Compound & Symmetry & Case & Functional & Remark & Result & experiment \\
\hline
FeIn2S4 & Fd-3m & Co substituting for In, 12.5% Co & DFT-PBE & - & unit-cell parameter a 10.52 Å; ⟨d⟩ from the doped site to its 6 NNs 2.366 Å; relative change in volume per atom -4.139 % & - \\
cubic spinel In$_{2}$CdO$_{4}$ & - & - & MACE-MPA-0 (machine-learned potential) & - & V/N 14.5 Å³ per atom & volume 13.75 Å³/atom (diffraction) \\
ZnCeSbO & No. 129 & (100) surface, film thickness 4.1 Å & PET-OMat-S (machine-learned potential) & - & surface energy γ 0.44 J/m2 & - \\
Ga2SeS & P3m1 & neutral Ga vacancy (site 8 of 8), 48-atom cell & PBE+D3(BJ) & - & mean outward relaxation of the nearest neighbours around the defect 0.020 Å; largest atomic shift in the host crystal 0.941 Å & - \\
AlSc$_{3}$YN$_{5}$ & No. 8 & point defect v$_\text{Sc}$[0] (site 1 of 3), cell size N$_{atoms}$ = 50 & DFT-PBEsol & - & total magnetic moment per cell 0.973 Bohr magnetons; highest spin magnetic moment among all atomic sites 0.188 Bohr magnetons & - \\
InPt$_{4}$La & No. 216 & point defect v$_\text{Pt}$[0], 24-site supercell, all Δμ = 0 relative to the elemental phases & MACE-MPA-0 (machine-learned potential) & - & E$_{f}$ 1.71 eV & - \\
Cd$_{2}$K$_{2}$O$_{3}$ & No. 14 & - & DFT-PBEsol & - & unit-cell parameter a 6.442 Å; unit-cell parameter b 6.581 Å; c-axis lattice parameter 6.799 Å; crystal density 4.594 g/cm3; mean NN distance 2.309 Å; β (conventional cell) 118.3 degrees & - \\
Al$_{2}$GaIn$_{3}$N$_{6}$ & No. 1 & point defect O$_\text{N}$ (site 2 of 6), sublattice concentration 1/12 & DFT (r2SCAN) & - & theoretical maximum bandgap in the neighbourhood of the Fermi energy 1.152 eV; theoretical highest occupied to lowest unoccupied eigenvalue gap 0.000 eV & - \\
Al$_{3}$Ga$_{2}$PSb$_{4}$ & No. 160 & (11$\bar{2}$0) surface, film thickness 6.4 Å & DFT-PBEsol & - & E$_{vac}$ − E$_{CBM}$ 4.91 eV & - \\
B33 NiHf & No. 63 & (001) surface, film thickness 10.0 Å & DFT-PBEsol & - & mean NN distance 2.549 Å; slab thickness between the outermost nuclei 7.900 Å; minimum interatomic distance 2.520 Å & - \\
lonsdaleite Ge & - & (11$\bar{2}$0) surface, H-capped slab of thickness 8.1 Å & RPBE & - & ionization energy 4.52 eV & - \\
AlIn$_{2}$Sc$_{4}$N$_{7}$ & No. 160 & point defect In$_\text{Sc}$[0] (site 2 of 4), cell size N$_{atoms}$ = 42 & DFT-PBEsol & - & theoretical maximum bandgap in the neighbourhood of the Fermi energy 1.113 eV; theoretical highest occupied to lowest unoccupied eigenvalue gap 1.113 eV & - \\
SiO2 & C2 & neutral O vacancy (site 5 of 5), 24-atom cell & DFT-PBE & - & mean outward relaxation of the nearest neighbours around the defect -0.188 Å; largest atomic shift in the host crystal 0.286 Å & - \\
PbSnTe2 & P4/mmm & (110) surface, 9.6 Å film & DFT (r2SCAN) & - & surface energy γ 0.25 J/m2 & - \\
NbTaN$_{2}$ & No. 187 & (11$\bar{2}$0) surface, film thickness 7.4 Å & DFT-PBE & doubtful: it includes the strain energy of another functional's geometry & surface energy γ 2.60 J/m2 & - \\
CoP & No. 62 & point defect Cu$_\text{Co}$, sublattice concentration 1/16 & DFT-PBEsol & - & N(E) within ~0.4 eV of E$_{F}$ 0.517 states/eV per atom & - \\
Ga$_{2}$In$_{2}$Se$_{3}$Te & No. 160 & point defect Bi$_\text{Se}$ (site 1 of 3), sublattice concentration 1/12 & r²SCAN+D3(BJ) & - & unit-cell parameter a 3.982 Å; c-axis lattice parameter 50.22 Å; ⟨d⟩ from the doped site to its 3 NNs 2.673 Å; relative change in volume per atom 1.363 % & - \\
AlIn$_{3}$N$_{4}$ & No. 156 & (11$\bar{2}$0) surface, film thickness 5.1 Å & DFT-PBE & doubtful: it includes the strain energy of another functional's geometry & surface energy γ 1.32 J/m2 & - \\
GaIn$_{3}$Se$_{4}$ & No. 6 & sheet, 2-layer & PBE+D3(BJ) & doubtful & E$_{vac}$ − E$_{CBM}$ 4.67 eV & - \\
AlNb$_{2}$N$_{3}$ & No. 12 & point defect S$_\text{N}$ (next to 3 Al and 3 Nb), sublattice concentration 1/18 & DFT-PBE & - & N(E) within ~0.4 eV of E$_{F}$ 0.308 states/eV per atom & - \\
Sn$_{2}$Pb$_{3}$Se$_{4}$S & No. 8 & - & DFT (LDA) & - & formation energy -0.48 eV atom⁻¹ & - \\
ZnCaPI & No. 160 & - & HSE06@PBE & - & theoretical maximum bandgap in the neighbourhood of the Fermi energy 2.502 eV; theoretical highest occupied to lowest unoccupied eigenvalue gap 2.502 eV & - \\
MgCaGe & No. 216 & - & DFT-PBE & - & theoretical electronic band gap 0.71 eV & - \\
CoPt2NiSi2 & R3m & (11-20) surface, 7.7 Å film & DFT-PBEsol & - & net spin moment 0.07 μ_B/atom & - \\